Task: estimate the LDA result for Sn₂InAg in P4/mmm, No. 123.
Answer: ΔH_f 0.0 eV atom⁻¹

Q: What does PBEsol give for double perovskite InNaCs₂F₆?
A: The average volume per atom is 17 Å^3/atom.
As measured, InNaCs2F6 (Fm-3m) has a volume of 17.65 Å³/atom (diffraction).

Task: estimate the bond-order (force field) result for zinc-blende GaAs in F-43m (+6.75% shear strain between [001] and [110]).
Answer: energy difference ΔE with respect to the unstrained lattice 15.44 meV atom⁻¹ and tangential stress 3.222 GPa

Task: estimate the SevenNet-l3i5 (machine-learned potential) result for Ta₂Y₂La₃O₁₂ in Cm, No. 8.
Answer: ΔH_f -3.3 eV atom⁻¹

Task: estimate the PBEsol result for MnCo2Ge in Fm-3m (-0.8% uniaxial strain along [111]).
Answer: DOS near E_F (about ±0.2 eV) 0.316 states/eV per atom, mean Fermi velocity ⟨v_F⟩ 5.106 10⁵ m/s, spin polarisation in the vicinity of the Fermi level 97.44 %, largest on-site spin moment 2.978 μ_B, energy difference ΔE with respect to the unstrained lattice 0.826 meV atom⁻¹ and applied uniaxial stress (σ > 0 for tension) -2.976 GPa
In experiments on unstrained MnCo2Ge (Fm-3m), the ordered moment is 3.25 μB (for Mn, XMCD).

Q: What does r2SCAN give for diamond-cubic germanium (at 1 GPa)?
A: The average volume per atom is 23 Å^3/atom.
When Ge (Fd-3m) at ambient pressure is measured, the volume is 22.64 Å³/atom (298 K, diffraction).

Task: estimate the r2SCAN result for Li2Al2Te3Se in C2.
Answer: average volume per atom 28 Å^3/atom

Task: estimate the r2SCAN result for NiCo₂Sc₃ in P4/mmm, No. 123.
Answer: magnetic moment 0.1 μ_B/atom

Task: estimate the r2SCAN result for Sc₃K₃Se₂STe₃ in Cm, No. 8 (+1.6% uniaxial strain along [100]).
Answer: theoretical minimum vertical band gap 1.638 eV

Q: What does LDA give for InTi in P4/mmm, No. 123?
A: The DOS near E_F (about ±0.2 eV) is 0.862 states/eV per atom, the mean Fermi velocity ⟨v_F⟩ is 3.488 10⁵ m/s, the direction-averaged ω_p is 4.118 eV, the bare in-plane plasma frequency ω_p,ab is 4.427 eV, the Drude plasma frequency for light polarized along c is 3.417 eV and the product of resistivity and electron mean free path, averaged over directions is 11.65 10⁻¹⁶ Ω m².

Task: estimate the HSE06 result for AuYSrSe₃ in Cmcm, No. 63.
Answer: theoretical bandgap energy 2.0 eV

Task: estimate the GW (G0W0 from r2SCAN) result for ordered Na₀.₅Li₀.₅AuF₄ in C2/m, No. 12 (+3.6% biaxial strain in the (001) plane, other dimensions held).
Answer: theoretical minimum vertical band gap 6.819 eV

Task: estimate the r2SCAN result for ZnCdSn3O8 in Cm.
Answer: low-frequency dielectric constant 11

Q: What does HSE06 give for L12 Ni3Fe in Pm-3m (remark: without LO-TO splitting)?
A: The highest-frequency Γ mode without LO–TO splitting is 302 cm-1.

Q: What does LDA give for ZnO (zinc oxide) in F4̄3m, No. 216 (-2.4% uniaxial strain along [001])?
A: The lowest zone-centre optic mode frequency (negative when imaginary) is 396.5 cm-1.

Task: estimate the r2SCAN result for Hg₆S₃SeTe₂ in C2/m, No. 12.
Answer: DOS near E_F (about ±0.4 eV) 0.418 states/eV per atom

Q: What does M06-SX give for VCsSe₃ in C222₁, No. 20?
A: The theoretical bandgap energy is 0.0 eV.

Q: What does PET-MAD-S 1.6+D3(BJ) (machine-learned potential) give for Ga₂ZnGeO₆ in P3̄m1, No. 164?
A: The Hill shear modulus is 48.59 GPa, the E_Hill is 123.1 GPa, the elastic stiffness c11 is 283.7 GPa, the elastic stiffness c12 is 128.9 GPa, the elastic stiffness c13 is 32.47 GPa and the elastic stiffness c33 is 68.33 GPa.

Task: estimate the mTASK result for Bi₂Sr₂Ba in P3̄m1, No. 164 (on the lattice of BaSr2Sb2).
Answer: theoretical bandgap energy 1.4 eV

Task: estimate the r2SCAN result for Hf2CN4 in P-3m1 (+1% uniaxial strain along [0001]).
Answer: energy difference ΔE with respect to the unstrained lattice 1.014 meV atom⁻¹ and applied uniaxial stress (σ > 0 for tension) 2.859 GPa

Task: estimate the LDA result for AuLuSi in P6₃/mmc, No. 194 (on the lattice of LaAuSi).
Answer: DOS near E_F (about ±0.2 eV) 0.458 states/eV per atom

Q: What does PBEsol give for Pt2Si in P-62m?
A: The lowest zone-centre optic mode frequency (negative when imaginary) is 46.72 cm-1.

Task: estimate the PBEsol result for CaF2 in Fm-3m (-2% uniaxial strain along [110]).
Answer: lowest zone-centre optic mode frequency (negative when imaginary) 239.2 cm-1, orientationally averaged electronic relative permittivity ε_r,∞ 2.329 and long-wavelength index of refraction (isotropic average) 1.526
Measurements on unstrained CaF2 (fluorite, Fm-3m) find an electronic permittivity of 2.047 (80 K) and a refractive index of 1.434 (visible light).

Q: What does PBEsol give for La3LuS4TeSe in P1?
A: The average volume per atom is 32 Å^3/atom.